Simulation summary

Crystal	Symmetry	System	Theory	Remark	Result	experiment
YCu₃Al₂	Cmcm	Zr_{Y} center, 1 in 4	HSE	-	substitution energy 0.89 eV	-
WSiC2	R3m	(11-20) surface, 4.6 Å film	GGA-PBEsol	-	density of states within about 0.2 eV of the Fermi level 0.456 states/eV per atom	-
Ti16FeCo15	Fm-3m	-	BEEF-vdW	-	density of states within about 0.4 eV of the Fermi level 1.009 states/eV per atom; spin polarisation near the Fermi level 29.14 %; largest spin moment on one atom 1.042 μB	-
LaZrCu(100) surface	Cmcm	10.1 Å film	HSE	doubtful: it includes the strain energy of another functional's geometry	surface energy 1.08 J/m2	-
MgZn2-type HfMn₂	-	Zr_{Hf} center, 1 in 12	GGA-PBEsol	-	density of states within about 0.4 eV of the Fermi level 1.266 states/eV per atom; spin polarisation near the Fermi level 10.90 %; net spin moment of the cell 8.801 μB; largest spin moment on one atom 0.708 μB	-
W₆PCl₁₇	Imm2	Fᵢ⁰ center, 24-atom cell	rVV10	doubtful: the result may have an error that comes from the set-up or the analysis	largest spin moment on one atom 0.477 μB	-
ordered Hf₀.₅Zr₁.₅Au	P4mm	-	HSE	-	density of states within about 0.2 eV of the Fermi level 0.317 states/eV per atom	-
NaCl-type yttrium monosulfide	-	-	GGA-PBEsol	-	formation energy -2.16 eV/atom	-
Na₃InCl₆	R3	-	HSE	-	lattice constant a 6.909 Å; lattice constant c 18.46 Å	-
CoNi₂Al₂	R3̄m	-	GGA-PBEsol	-	formation energy -0.24 eV/atom	-
ScAl₂N₃	P3m1	-	HSE06+SOC	-	computed widest gap near the Fermi level 4.277 eV; computed gap between filled and empty levels 4.277 eV	-
Co₂Cu₂Al₃	Cm	-	r²SCAN+rVV10	doubtful: the run may have ended in a false, metastable or unconverged electronic or spin state	density of states within about 0.4 eV of the Fermi level 0.383 states/eV per atom; spin polarisation near the Fermi level -32.98 %; largest spin moment on one atom 1.604 μB	-
chalcopyrite silver gallium telluride	-	-	HSE	-	lattice constant a 6.384 Å; lattice constant c 12.13 Å	a = 6.29, c = 11.94 Å
RaFAt	P4/nmm	-	PET-MAD-S 1.6 (machine-learned potential)	-	volume 35.0 Å³/atom	-
SrNiSi₃	I4mm	-	r²SCAN	-	density of states within about 0.2 eV of the Fermi level 0.302 states/eV per atom	-
zincblende beryllium oxide(110) surface	-	10.8 Å film	r²SCAN	-	ionization potential 7.54 eV	-
CsH	P63/mmc	(10-10) surface, 11.2 Å film	HSE	-	electron affinity 0.42 eV	-
W2STe3	Pmn21	P substituting for S, 1 in 4	r²SCAN+rVV10	-	substitution energy 1.47 eV	-
ordered MgS₀.₅Te₀.₅	P3m1	-	r²SCAN	-	bulk modulus 46 GPa	-
Co₃Si(100) surface	Pmmn	5.9 Å film	r²SCAN	-	mean distance to the nearest neighbour 2.400 Å; distance between the film's outermost nuclei 4.238 Å; shortest distance between two atoms 2.382 Å	-
Au₄Cu₄Sn	I4/m	-	GGA-PBEsol	without LO-TO splitting	highest zone-center phonon 239 cm-1	-
Cd₂SnS₂Se(112̄0) surface	P3m1	7.9 Å film	HISS	-	ionization potential 5.17 eV	-
Sn₅Ge₇	P3	B_{Ge} center (next to 4 Sn), 1 in 21	DFT-LDA	-	density of states within about 0.4 eV of the Fermi level 0.143 states/eV per atom	-
ordered Cs₀.₄Li₀.₆Br(010) surface	C2/m	8.7 Å film	r²SCAN	-	surface energy 0.16 J/m2	-
FePTe(001) surface	P2₁/c	11.0 Å film	DFT-LDA	-	work function 4.92 eV	-
Ni₅Cu₄	I4/mmm	-	GGA-PBEsol	-	volume 10.7 Å³/atom	-
Nb₄B₇C	P6̄m2	-	MS-B86bl	-	computed band gap 0.00 eV	-
RbCl₂F(010) surface	Cm	9.2 Å film	DFT-LDA	-	ionization potential 6.25 eV	-
Mg₃RhPt₂(101̄0) surface	P3̄m1	7.6 Å film	optB88-vdW	doubtful: it includes the strain energy of another functional's geometry	surface energy 1.81 J/m2	-
strontium stannate	Cmcm	Pb_{Sn} center, 1 in 6	DD-r²SCANH	-	computed widest gap near the Fermi level 4.582 eV; computed gap between filled and empty levels 4.582 eV	undoped SrSnO3 (Pnma): band gap = 3.88 eV (powder, optical absorption edge)
orthorhombic Ba2SiO4	Pnma	Ga substituting for Si, 1 in 4	r²SCAN+D4	doubtful: it includes the strain energy of another functional's geometry	substitution energy 6.41 eV	-
stannite-type Zn₂CuGaS₄	-	-	GGA-PBEsol	-	bulk modulus 83 GPa	-